Calculated properties

LaPbAlHfO6 in F-43m, No. 216 was studied in HSE03, where its calculated smallest direct gap equals 4.560 eV.
cubic barium zirconate (8 GPa, initial space group Amm2) was studied in GW (G0W0@PBE), where its calculated smallest direct gap equals 4.939 eV. Measurements on BaZrO3 (cubic perovskite, Pm-3m) at ambient pressure find a smallest direct gap of 4.89 eV (UV-visible transmittance).
10H-SiC in P3m1 (+1.2% uniaxial strain along [1-100]) was studied in HSE06@PBE, where its calculated smallest direct gap equals 4.119 eV. In experiments on unstrained SiC (3C, F-43m), the smallest direct gap is 6.0 eV (298 K).
BaPbTi2O6 in Fm-3m, No. 225 was studied in DFT-PBEsol, where its calculated smallest direct gap equals 1.903 eV.
Within DFT-HSE06, calcium magnesium silicide in Pnma, No. 62 (-1.5% (001) biaxial strain) (remark: doubtful: the step to a band edge, which was taken from another method's bands, may not hold here) is found to have a calculated smallest direct gap of 0.353 eV. In experiments on unstrained CaMgSi (Pnma), the band gap is 0.26 eV (photoemission).
ordered GaSe0.625S0.375 in P3m1, No. 156 (-1.5% (0001) biaxial strain) was studied in HSE06@PBE, where its calculated smallest direct gap equals 2.009 eV.
Within DFT-PBEsol, Ba3ZrTi2O9 in P4/mmm, No. 123 (+1.5% (100) biaxial strain) is found to have a calculated smallest direct gap of 1.912 eV.
Within HSE06@PBE, MgSnO2 in P4mm is found to have a calculated smallest direct gap of 2.812 eV.
Within DFT-PBE, beta-quartz silica is found to have a calculated smallest direct gap of 5.728 eV. Experiment gives SiO2 (P42/mnm) an optical gap of 8.75 eV (single crystal, 290 K, optical absorption threshold).
La3LuO6 in P3m1, No. 156 was studied in DFT-PBE, where its calculated smallest direct gap equals 3.948 eV.
CsRbSnF6 in P3m1, No. 156 ((10-10) in-plane biaxial strain of +2%, no out-of-plane cell relaxation) was studied in PBE0@PBE, where its calculated smallest direct gap equals 8.548 eV.
rhombohedral KO3I in R3m was studied in DFT-PBEsol, where its calculated smallest direct gap equals 2.103 eV. In experiments on KO3I (P1), the optical gap is 4.02 eV (single crystal, 298 K, optical absorption edge).
Within LAK, Al3PAsSb in P3m1, No. 156 is found to have a calculated smallest direct gap of 1.271 eV.
Within DFT-PBEsol, ordered Mg0.5Cd0.25Zn0.25O in Cm, No. 8 is found to have a calculated smallest direct gap of 1.283 eV.
Within DFT (LDA), SrTiO3 in P63/mmc is found to have a calculated smallest direct gap of 1.771 eV. Experimentally, SrTiO3 (perovskite, Pm-3m) has a smallest direct gap of 3.75 eV (ellipsometry).
Ga3PAs2 in Imm2, No. 44 was studied in B3LYP, where its calculated smallest direct gap equals 2.003 eV.
Within DFT-HSE06, InN in F-43m (at 4.5 GPa) is found to have a calculated smallest direct gap of 0.530 eV. In experiments on InN (zincblende, F-43m) at ambient pressure, the band gap is 0.61 eV (direct).
ordered W0.5Mo0.5S0.25Se1.75 in P3m1, No. 156 was studied in PBE+D3(BJ), where its calculated smallest direct gap equals 0.818 eV.
Within DFT-PBEsol, AlAsO4 in I-4 (+1.6% biaxial strain in the (001) plane) is found to have a calculated smallest direct gap of 4.348 eV.
An atomically thin sheet of BiSbS3 was studied in DFT-HSE06, where its calculated smallest direct gap equals 1.792 eV.
Within DFT-PBE, In2GaAlO6 in Cm (+0.5% biaxial strain in the (100) plane) is found to have a calculated smallest direct gap of 1.706 eV.
An atomically thin sheet of platinum diselenide (under an in-plane biaxial strain of +3%) was studied in DFT-r2SCAN, where its calculated smallest direct gap equals 1.497 eV.
Within DFT (LDA), aluminum tantalate in Cmc21, No. 36 (-1.5% [001] uniaxial strain) is found to have a calculated smallest direct gap of 3.123 eV.
ordered Hf0.5Zr0.5S2 in P-3m1, No. 164 (-1.5% [1-100] uniaxial strain) was studied in PBE+D3(BJ), where its calculated smallest direct gap equals 1.395 eV.